Calculated properties

AuInGa (F-43m), Zn substituting for In, 1 in 8
functional: PBE
remark: doubtful
DOS near E_F (about ±0.4 eV): 0.305 states/eV per atom

PtGe4(100) surface (P4/nbm), 12.0 Å thin film
functional: rev-vdW-DF2
DOS near E_F (about ±0.2 eV): 0.479 states/eV per atom

NbS2Br2 (P-1), sheet, 2 layers
functional: HSE06@PBE
calculated E_gap: 2.47 eV

BiSbSe2Te (R3m), sheet, 1 layer
functional: HSE06
remark: doubtful
electron affinity χ: 4.54 eV

TiSiO4 (Cmmm), (010) surface, 9.6 Å film
functional: PBE
E_vac − E_VBM: 7.35 eV

Cd4PbS5(010) surface (C2/m), 3.9 Å thin film
functional: PBEsol
electron affinity χ: 3.74 eV

In5P3As2(100) surface (I-4m2), 4.3 Å thin film
functional: PBE
electron affinity χ: 3.61 eV

GaInLi3(11-20) surface (R3m), 11.5 Å thin film
functional: RPBE
remark: doubtful
DOS near E_F (about ±0.2 eV): 0.313 states/eV per atom

VHf3O8 (Cm)
functional: PBE
calculated E_gap: 0.70 eV

Cu2ZnSnS4 (I-4), under -1.6% of biaxial strain in the (001) plane
functional: PBEsol
a-axis lattice constant: 5.296 Å
c-axis lattice parameter: 10.98 Å
experiment: unstrained Cu2ZnSnS4 (kesterite, I-4): a = 5.43, c = 10.845 Å (300 K)

Nb2W3Mo2 (C2/m), (100) surface, 14.8 Å film
functional: PBEsol
DOS near E_F (about ±0.2 eV): 0.696 states/eV per atom

4H-cadmium diiodide (P6_3mc), nanosheet, number of layers: 3
functional: r2SCAN+D3(BJ)
calculated E_g (direct): 2.904 eV
experiment: CdI2 (P63mc): smallest direct gap = 3.8 eV (at an unstated temperature, by optical reflectivity, on a single crystal)

H4CdZnO4 (P2/m), nanosheet, layer count 1
functional: PBEsol+D3
E_vac − E_VBM: 3.98 eV

BiNaO2 (C2/c)
functional: HSE06@PBE
calculated E_gap: 1.97 eV

VMo2WSO7 (Cm)
functional: rVV10
remark: doubtful: it includes the strain energy of another functional's geometry
E_form: -1.90 eV per atom

W3TeS5 (Cm)
functional: rev-vdW-DF2
mean S–neighbor distance (3 nearest neighbors): 2.420 Å
mean Te–neighbor distance (3 nearest neighbors): 2.727 Å

tungsten mononitride (WN) (P6_3mc), (11-20) slab, 8.7 Å thin film
functional: PBEsol
average nearest-neighbour interatomic distance: 1.987 Å
slab thickness d between the centres of the outermost atoms: 7.492 Å
minimum distance between any two atoms: 1.935 Å

lead(II) metavanadate (PbV2O6) (C2/m), nanosheet, layer count 1
functional: LDA
electron affinity χ: 5.61 eV

zinc-blende aluminium arsenide, Cd_{Al} center, site fraction 1/27
functional: r2SCAN
remark: doubtful
net spin magnetic moment per cell: 0.248 Bohr magnetons
maximum site-projected spin moment: 0.017 Bohr magnetons

tantalum(IV) carbide (TaC) (P3m1), neutral V_{C} center (site 1 of 5), 30-site supercell
functional: PBE
DOS near E_F (about ±0.4 eV): 0.457 states/eV per atom

C15 CaAl2 (Fd-3m), neutral C interstitial, 24-atom cell
functional: PBE
DOS near E_F (about ±0.4 eV): 0.430 states/eV per atom

nickel monoaluminide (NiAl) (C2/m), (100) slab, 5.3 Å thin film
functional: r2SCAN
WF: 4.52 eV
experiment: NiAl (Pm-3m): work function = 4.8 eV (single crystal, (110) face)

HfMoN2 (P-6m2)
functional: PBEsol
DOS near E_F (about ±0.4 eV): 0.558 states/eV per atom

TaTiGe2Si2 (C2)
functional: PET-MAD-S 1.6 (machine-learned potential)
remark: without LO-TO splitting
highest phonon wavenumber at q = 0 (without LO–TO splitting): 362 1/cm